First-principles data

We ran PBEsol on Co5PdPt2 [R3m] (on the lattice of Co5PdNi2) and found that its calculated bandgap energy is 0.00 eV.
When Ag3AsSe4 [P-43m] is calculated with r2SCAN, the polycrystalline P-wave velocity is 3.394 km/s, the isotropic aggregate VS is 1.358 km/s and the elastic Debye temperature θD is 154.3 K.
We ran r2SCAN on Ga2 Lu2 Pd1 Pt3 [No. 156] and found that its density is 13.62 g/cm³, its mean NN distance is 2.672 angstrom, its a is 4.316 angstrom, its c is 8.927 angstrom and its avg. NN distance at the Lu site (14 neighbors) is 3.101 angstrom.
We ran HSE06 on ordered W2.5Mo0.5Ni [No. 115] and found that its formation energy is 0.25 eV per atom.
We ran MACE-MPA-0 (machine-learned potential) on Ga1 Pt2 Rh1 Sc4 [No. 166] and found that its average volume per atom is 17.9 Å³/atom.
We ran HISS on ordered AgSn0.5Ge0.5SiP3 [No. 1] (P1-ordered, unlike-pair fraction 57%) and found that its calculated bandgap energy is 0.70 eV.
We ran PET-OMAD-S (machine-learned potential) on ordered Mg1.5Zn0.5Cu [No. 65] (remark: without LO-TO splitting) and found that its ω_max(Γ) is 283 cm-1.
When Co2 Mg1 Zr1 [No. 225] is calculated with EAM (force field), the modulus of rigidity (Hill average) is 42.06 GPa, the E_VRH is 114.4 GPa, the c11 is 161.3 GPa, the c12 is 123.7 GPa, the c44 is 71.47 GPa and the Poisson's ratio (Voigt–Reuss–Hill average) is 0.360.
When Al2 S2 Se3 [No. 8] (-2% [010] uniaxial strain) is calculated with MGGAC (remark: doubtful), the directional harmonic mean hole mass ⟨1/mh*⟩⁻¹ is 3.250 m_e.
We ran r2SCAN+rVV10 on C6H23N3NiO7Te [No. 2] and found that its net spin moment is 0.05 μB per atom.
We ran r2SCAN on Ag7 Ge1 [No. 225] and found that its density is 9.919 g/cm³, its mean NN distance is 2.904 angstrom, its a is 8.214 angstrom and its avg. NN distance at the Ag site (12 neighbors) is 2.904 angstrom.
We ran r2SCAN on Co7 V3 [No. 12] (under biaxial strain of +1% in the (100) plane) and found that its distance from vanadium to the furthest atom in its first coordination sphere is 2.738 angstrom and its strain along the (100) plane normal is -0.746 %.
We ran rev-vdW-DF2 on In2Al2STe3 [P3m1] (-1% biaxial strain in the (0001) plane) and found that its electron band mass is 0.13 m_e.
When Ag1 Li1 P2 Sr2 [No. 51] is calculated with r2SCAN, the average volume per atom is 22.8 Å³/atom.
We ran r2SCAN on Ca1 O6 Pb2 Zr1 [No. 99] and found that its electron band mass is 0.29 m_e.
When ordered In0.5Al1.5S0.5Te2.5 [No. 8] (under 1.5 GPa pressure) is calculated with r2SCAN+rVV10, the distance from indium to the furthest atom in its first coordination sphere is 2.892 angstrom and the volume change is -6.050 %.
When P1 Ru1 [No. 62] (under 4 GPa pressure) is calculated with optB88-vdW, the density of electronic states g(E) within roughly 0.2 eV on either side of the Fermi level is 0.543 states/eV per atom.
When B2 O6 Pb1 Sr1 [No. 148] (under biaxial strain of +3% in the (0001) plane) is calculated with PBEsol, the calculated direct band gap is 2.487 eV.
We ran vdW-DF2 on ordered InP0.25As0.25Sb0.5 [No. 5] (remark: doubtful: it includes the strain energy of another functional's geometry) and found that its relative energy vs. I-42m ordering is -14.19 meV/atom.
We ran PBEsol on Ba1 Mn1 O6 Os1 [No. 149] (remark: doubtful) and found that its formation energy is -1.79 eV per atom.
When Co5In2Ni [R3m] (+2% biaxial strain in the (10-10) plane) is calculated with r2SCAN, the calculated bandgap energy is 0.00 eV.
When C5H8Te3 [No. 15] (under 6 GPa pressure) is calculated with r2SCAN+D3(BJ), the average volume per atom is 11.3 Å³/atom.
We ran LDA on benzene I (C6H6) (under biaxial strain of +0.75% in the (010) plane) and found that its calculated direct band gap is 4.344 eV. In the lab, unstrained C6H6 (Pbca) shows a band gap of 7.6 eV (lower end of the quoted range of measured gaps).
We ran PBEsol on Cr1 O4 W1 [No. 2] and found that its density of electronic states g(E) within roughly 0.4 eV on either side of the Fermi level is 0.219 states/eV per atom, its spin polarization around the Fermi energy is 42.84 % and its largest local magnetic moment (spin contribution) is 2.669 μB.